First-principles data

Q: What does PBE0 give for GaBNAs in P-6m2 (at 0.5 GPa)?
A: The theoretical smallest direct gap is 1.191 eV.

Q: What does HSE06 give for Pb2HgSn3S6 in C2/m, No. 12?
A: The theoretical smallest direct gap is 0.827 eV.

Q: What does HLE17 give for lutetium pyrosilicate (Lu2Si2O7) in Fd-3m, No. 227?
A: The theoretical smallest direct gap is 6.862 eV.
Measurements on Lu2Si2O7 (C2/m) find an optical gap of 7.15 eV (10 K, exciton peak in synchrotron VUV luminescence excitation).

Task: estimate the r²SCAN result for MgBeZnTe3 in P3m1, No. 156.
Answer: theoretical smallest direct gap 2.417 eV

Q: What does MN12-SX give for barium hexafluoroplumbate (BaPbF6) in R-3, No. 148?
A: The theoretical smallest direct gap is 5.800 eV.

Q: What does HSE06+D3(BJ) give for ZnSb2Se in R3m, No. 160?
A: The theoretical smallest direct gap is 0.846 eV and the hole mass (harmonic mean over directions) is 0.199 m_e.

Q: What does CAM-B3LYP give for AsSeCl in P2_1/m, No. 11?
A: The theoretical smallest direct gap is 3.921 eV.

Task: estimate the r²SCAN result for indium vanadate (InVO4) in I4_1/a, No. 88 (same cell size and shape as ScVO4).
Answer: theoretical smallest direct gap 2.190 eV

Q: What does CAM-B3LYP give for Ba2AgAuO4 in C2/m, No. 12?
A: The theoretical smallest direct gap is 5.896 eV.

Task: estimate the HSE06 result for ordered Ga0.25Al0.75N in P3m1, No. 156 ([0001] axis strained by +1.5%, remaining dimensions unchanged).
Answer: theoretical smallest direct gap 4.528 eV
Experimentally, Ga0.25Al0.75N (alloy, wurtzite, P63mc) has a band gap of 5.25 eV (film, 300 K, deep-UV photoluminescence).

Q: What does LDA give for In2GaAl2N5 in I-4m2, No. 119?
A: The theoretical smallest direct gap is 1.149 eV.

Task: estimate the AK13 result for AgAu2TeSe3Cl in Cm, No. 8.
Answer: theoretical smallest direct gap 1.109 eV

Q: What does PBEsol+D3(BJ) give for barium oxide (BaO) in P6_3/mmc, No. 194 (under 2 GPa pressure)?
A: The theoretical smallest direct gap is 2.190 eV.
When BaO (NaCl type, Fm-3m) at ambient pressure is measured, the smallest direct gap is 3.98 eV (single crystal, 2 K, direct gap at X point).

Task: estimate the HSE06 result for CaPb2SnTe4 in P2/m, No. 10 (+1.2% axial strain in the [001] direction).
Answer: theoretical smallest direct gap 0.920 eV, energy relative to the unstrained cell 0.724 meV/atom and uniaxial stress, positive in tension 0.579 GPa

Task: estimate the HSE06 result for zinc blende cadmium selenide ([111] axis strained by +3%, remaining dimensions unchanged).
Answer: theoretical smallest direct gap 1.380 eV
As measured, unstrained CdSe (zincblende, F-43m) has a band gap of 1.67 eV.

Q: What does HSE06 give for zinc blende Si0.5Ge0.5 ([110] axis strained by +1%, remaining dimensions unchanged)?
A: The theoretical smallest direct gap is 2.455 eV.

Q: What does HISS give for Hg2Zn3SeTe4 in R3m, No. 160?
A: The theoretical smallest direct gap is 0.701 eV.

Task: estimate the TASK result for Sc2GaN3 in P-3m1, No. 164.
Answer: theoretical smallest direct gap 2.878 eV

Task: estimate the BLYP+D3 result for LiBa4CuC2O10 in I-42m, No. 121 (+1.5% axial strain in the [100] direction).
Answer: theoretical smallest direct gap 1.581 eV

Task: estimate the r²SCAN result for MgP4O8 in P-1, No. 2.
Answer: theoretical smallest direct gap 1.035 eV

Task: estimate the WC result for Rb2TaSI5 in I4mm (on the lattice of Rb2TaSBr5).
Answer: theoretical smallest direct gap 0.512 eV

Task: estimate the r2SCANh result for vacancy-ordered double perovskite cesium zirconium bromide (same cell size and shape as Rb2ZrBr6).
Answer: theoretical smallest direct gap 3.820 eV
When Cs2ZrBr6 (Fm-3m) is measured, the optical gap is 3.76 eV (nanostructure, UV-visible absorption onset).

Q: What does RS-DDH give for zirconia (ZrO2) in C2/m, No. 12 (same cell size and shape as TiO2)?
A: The theoretical smallest direct gap is 6.301 eV.
Measurements on unstrained ZrO2 (monoclinic, P21/c) find a smallest direct gap of 5.3 eV (electron energy loss spectroscopy).

Q: What does PBEsol give for AlBP2 in P-4m2, No. 115 (-0.5% axial strain in the [110] direction)?
A: The theoretical smallest direct gap is 0.572 eV.